Task: estimate the DFT (PBE) result for Hf5SiN8 (I-4).
Answer: atomic volume 13.0 Å³/atom

Task: estimate the DFT (PBEsol) result for AgNbO<sub>3</sub> (Cmcm, no. 63).
Answer: atomic volume 11.9 Å³/atom
Experimentally, AgNbO3 (Pbcm) has a volume of 12.15 Å³/atom (292 K, diffraction).

Task: estimate the DFT (PBEsol) result for Si<sub>5</sub>C<sub>3</sub>Ge<sub>2</sub> (R3m, no. 160).
Answer: atomic volume 13.5 Å³/atom

Task: estimate the r2SCAN+D3(BJ) result for CdAlS<sub>2</sub>Cl (P2/m, no. 10) (at 4.5 GPa).
Answer: atomic volume 20.7 Å³/atom